Calculated properties

## NiCdZn2 (P4/mmm, No. 123)
DFT (LDA) results
density of states N(E) averaged over approximately EF ± 0.2 eV: 0.381 states/eV per atom

## theta-TaN (P-6m2, No. 187), -3% biaxial strain in the (0001) plane, other dimensions held
DFT-PBE results
density of states N(E) averaged over approximately EF ± 0.2 eV: 0.029 states/eV per atom
E_strain: 55.40 meV per atom
mean biaxial stress (tension positive): -29.35 GPa

## MnRh6Co (P-6m2)
DFT-PBEsol results
density of states N(E) averaged over approximately EF ± 0.2 eV: 1.415 states/eV per atom
spin polarisation near the Fermi level: -18.63 %
highest spin magnetic moment among all atomic sites: 2.920 Bohr magnetons

## CeRhIn5 (P4/mmm, No. 123), -3.6% biaxial strain in the (001) plane
DFT-PBEsol results
density of states N(E) averaged over approximately EF ± 0.2 eV: 0.986 states/eV per atom
spin polarisation near the Fermi level: 44.63 %
highest spin magnetic moment among all atomic sites: 0.608 Bohr magnetons
measured: unstrained CeRhIn5 (P4/mmm): ordered moment 0.75 μB (for Ce)

## rutile NbO2 (P42/mnm, No. 136)
DFT-PBE results
density of states N(E) averaged over approximately EF ± 0.2 eV: 0.516 states/eV per atom

## Ge3Si2C (Imm2, No. 44)
GFN1-xTB (tight binding) results
density of states N(E) averaged over approximately EF ± 0.2 eV: 0.028 states/eV per atom

## Pt2SnSi (Pmn21)
DFT-PBE results
density of states N(E) averaged over approximately EF ± 0.2 eV: 0.283 states/eV per atom

## W4Ag (Fmmm, No. 69), +1.2% biaxial strain in the (001) plane
DFT-PBEsol results
density of states N(E) averaged over approximately EF ± 0.2 eV: 0.561 states/eV per atom

## FeCo2Si (Fm-3m), +1% biaxial strain in the (001) plane, other dimensions held
DFT-PBE results
remark: doubtful
density of states N(E) averaged over approximately EF ± 0.2 eV: 0.710 states/eV per atom
spin polarisation near the Fermi level: -49.67 %

## TaMoSe2Te2 (P-6m2), +3.6% biaxial strain in the (0001) plane, other dimensions held
SCAN results
density of states N(E) averaged over approximately EF ± 0.2 eV: 0.554 states/eV per atom

## SnBi2P2I2 (R3m)
PBE+D3(BJ) results
density of states N(E) averaged over approximately EF ± 0.2 eV: 0.581 states/eV per atom

## ZrTaGe2 (R-3m, No. 166)
revPBE results
density of states N(E) averaged over approximately EF ± 0.2 eV: 0.554 states/eV per atom
avg. Fermi velocity vF: 4.412 10⁵ m/s

## hcp Ni (P63/mmc, No. 194)
DFT-PBE results
density of states N(E) averaged over approximately EF ± 0.2 eV: 2.075 states/eV per atom
avg. Fermi velocity vF: 2.056 10⁵ m/s
spin polarisation near the Fermi level: -83.33 %
shear modulus (VRH average): 76.45 GPa
VRH Young's modulus: 202.9 GPa
highest spin magnetic moment among all atomic sites: 0.604 Bohr magnetons
measured: Ni (Fm-3m): shear modulus 85.8 GPa, ordered moment 0.6 μB (for Ni, reduced to saturation at 0 K); Ni (fcc, Fm-3m): Young's modulus 200 GPa

## Ta2CGe (R-3m, No. 166), on the lattice of Ta2CSi
DFT-PBEsol results
density of states N(E) averaged over approximately EF ± 0.2 eV: 0.559 states/eV per atom
avg. Fermi velocity vF: 5.813 10⁵ m/s

## B2AlP2N (P3m1, No. 156)
MS2 results
density of states N(E) averaged over approximately EF ± 0.2 eV: 0.247 states/eV per atom

## PdAu2Cu (P3m1), at 8 GPa
DFT (r2SCAN) results
density of states N(E) averaged over approximately EF ± 0.2 eV: 0.372 states/eV per atom

## FeCo2NiB4 (Pm, No. 6)
DFT-PBE results
density of states N(E) averaged over approximately EF ± 0.2 eV: 0.314 states/eV per atom
spin polarisation near the Fermi level: -28.50 %
highest spin magnetic moment among all atomic sites: 0.426 Bohr magnetons

## CeAsO (P4/nmm)
DFT (r2SCAN) results
remark: doubtful: the cells may be in different spin or electronic states, so their differences needn't come from the stated change
density of states N(E) averaged over approximately EF ± 0.2 eV: 0.422 states/eV per atom
spin polarisation near the Fermi level: 57.62 %
highest spin magnetic moment among all atomic sites: 0.876 Bohr magnetons

## PbZrSe3 (R3m, No. 160)
optB88-vdW results
density of states N(E) averaged over approximately EF ± 0.2 eV: 0.178 states/eV per atom

## TiReSi (P-62m), +1% uniaxial strain along [0001]
optB88-vdW results
density of states N(E) averaged over approximately EF ± 0.2 eV: 0.253 states/eV per atom
E_strain: 1.120 meV per atom
σ_uniaxial (tensile > 0): 2.513 GPa

## FePt4Ni3 (P4mm, No. 99)
DFT (r2SCAN) results
density of states N(E) averaged over approximately EF ± 0.2 eV: 0.904 states/eV per atom
spin polarisation near the Fermi level: -61.01 %
highest spin magnetic moment among all atomic sites: 3.300 Bohr magnetons

## L11 PtAg
DFT (r2SCAN) results
density of states N(E) averaged over approximately EF ± 0.2 eV: 0.386 states/eV per atom
avg. Fermi velocity vF: 8.810 10⁵ m/s

## L12 ScPt3 (Pm-3m)
DFT (LDA) results
density of states N(E) averaged over approximately EF ± 0.2 eV: 0.653 states/eV per atom
shear modulus (VRH average): 113.9 GPa
VRH Young's modulus: 296.2 GPa
elastic constant C11: 354.7 GPa
elastic constant C12: 193.6 GPa
elastic constant C44: 143.6 GPa

## TaMoB2 (R-3m)
vdW-DF-cx results
density of states N(E) averaged over approximately EF ± 0.2 eV: 0.326 states/eV per atom
avg. Fermi velocity vF: 5.254 10⁵ m/s

## Be2Cu (Fd-3m, No. 227), at 9 GPa
DFT-PBE results
density of states N(E) averaged over approximately EF ± 0.2 eV: 0.156 states/eV per atom

## WC-type HfN
DFT-PBE results
density of states N(E) averaged over approximately EF ± 0.2 eV: 0.781 states/eV per atom
avg. Fermi velocity vF: 3.376 10⁵ m/s

## VTiSi4 (Amm2, No. 38)
DFT-PBEsol results
density of states N(E) averaged over approximately EF ± 0.2 eV: 0.514 states/eV per atom

## ScB3N4 (Imm2, No. 44), at 3 GPa
rVV10 results
density of states N(E) averaged over approximately EF ± 0.2 eV: 0.118 states/eV per atom

## MoGeSi (I4mm, No. 107), -2.4% biaxial strain in the (110) plane
DFT (LDA) results
remark: doubtful
density of states N(E) averaged over approximately EF ± 0.2 eV: 0.099 states/eV per atom

## ZrW3Si4 (Pmm2, No. 25), +4.5% shear strain between [001] and [010]
DFT-PBE results
density of states N(E) averaged over approximately EF ± 0.2 eV: 0.422 states/eV per atom

## TaNbCN (Pmm2, No. 25), -2% uniaxial strain along [010]
DFT-PBE results
density of states N(E) averaged over approximately EF ± 0.2 eV: 0.512 states/eV per atom
E_strain: 11.30 meV per atom
σ_uniaxial (tensile > 0): -16.05 GPa

## InBAsSb (Pmm2, No. 25)
DFT-PBEsol results
density of states N(E) averaged over approximately EF ± 0.2 eV: 0.408 states/eV per atom
avg. Fermi velocity vF: 6.855 10⁵ m/s